Re3B (Cmcm), at 9 GPa | DFT-PBE | unit-cell parameter a: 2.881 angstrom | b-axis lattice constant: 9.329 angstrom | cell length c: 7.282 angstrom | ρ: 19.32 g/cm^3 | ⟨d_NN⟩: 2.218 angstrom | shortest bond length from Re to its first coordination sphere: 2.204 angstrom [measured: Re3B (Cmcm): a = 2.89, b = 9.313, c = 7.258 Å (diffraction, on the paper's own axes); Re3B (Cmcm) at ambient pressure: density = 19.355 g/cm³ (X-ray)]
GeSi2O6 (C2), +1% biaxial strain in the (001) plane | HSEsol | theoretical E_g (direct): 6.559 eV
Si3GeSn2 (Imm2), +1.5% uniaxial strain along [010] | GFN1-xTB (tight binding) | atomic volume: 26 Å3/atom
BaCoOSe (Cmcm), +2.4% biaxial strain in the (001) plane | PET-OMat-S (machine-learned potential) | atomic volume: 23 Å3/atom
CsCl-type TiRh | DFT (LDA) (remark: doubtful) | mean Fermi velocity ⟨v_F⟩: 3.130 10⁵ m/s
Sr2ScS3F (I4mm), at 3 GPa | DFT-PBE (remark: doubtful) | electron effective mass m*: 0.37 m₀
Cs2Ni3TiF12 (R-3m) | PBE+U | net spin moment: 0.1 μB/atom
PbGeCO6 (P2) | DFT-PBE (remark: doubtful) | theoretical E_g (direct): 1.065 eV